| Compound | Symmetry | System | Functional | Remark | Result | experiment |
|---|---|---|---|---|---|---|
| wurtzite aluminum nitride | P6₃mc, hexagonal | +1% biaxial strain in the (10-10) plane | PBE+D4 | - | atomic volume 10.5 Å³ per atom | unstrained AlN (P63mc): volume = 10.43 Å³/atom (diffraction) |
| Zn₂CdSSe₂ | I4̄m2, tetragonal | - | GGA-PBEsol | - | hole conductivity effective mass (directional harmonic mean) 0.230 m₀; G_Hill 23.85 GPa; E_VRH 63.71 GPa; C11 103.6 GPa; C12 34.20 GPa | - |
| chalcopyrite Ga2PAs | I-42d | - | GGA-PBEsol | - | C33 122.0 GPa; C44 61.34 GPa; VRH Poisson's ratio 0.242; H_V (empirical estimate) 7.271 GPa; longitudinal sound velocity v_l (polycrystalline) 5.443 km/s; isotropic aggregate V_S 3.175 km/s | - |
| LiNaSe | F4̄3m, cubic | - | r²SCAN | - | atomic volume 22.5 Å³ per atom | - |
| ordered W₀.₅Mo₀.₅N | P6̄m2, hexagonal | on the lattice of TiMoN2 | LDA | - | density of states within about 0.2 eV of the Fermi energy 0.474 states/eV per atom; mean carrier speed at the Fermi energy 6.657 10⁵ m/s | - |
| TiMoGe₂Si₂ | F222, orthorhombic | - | GGA-PBEsol | - | density of states within about 0.2 eV of the Fermi energy 0.476 states/eV per atom; direction-averaged ω_p 3.519 eV; ρ_0λ averaged over transport directions 16.44 10⁻¹⁶ Ω m² | - |
| beta-LiAl | Fd-3m | +1% biaxial strain in the (001) plane | GGA-PBE | - | basal-plane ρλ 29.85 10⁻¹⁶ Ω m²; out-of-plane (c-axis) ρλ product 41.72 10⁻¹⁶ Ω m²; strain energy per atom 0.473 meV per atom; average in-plane stress (tensile positive) 0.511 GPa | - |
| GaBP₂ | P3m1, trigonal | - | LDA | doubtful: the gap is so narrow that the bands may be inverted | CBM effective mass 0.32 m₀ | - |
| Al₂InBN₄ | P4̄2m, tetragonal | -1% uniaxial strain along [001] | GLLB-SC | - | hole conductivity effective mass (directional harmonic mean) 0.544 m₀ | - |
| Cu₂LiGe | Fm3̄m, cubic | - | MS2 | - | theoretical band gap 0.00 eV | - |
| VNbC | P3m1, trigonal | - | revPBE | - | density of states within about 0.2 eV of the Fermi energy 0.555 states/eV per atom; mean carrier speed at the Fermi energy 2.346 10⁵ m/s | - |
| ordered Si₀.₅Ge₀.₅O₂ | Cmmm, orthorhombic | - | PBEsol on HSE06 bands + SOC | - | direction-averaged μ_e at 300 K 325.9 cm²/Vs | - |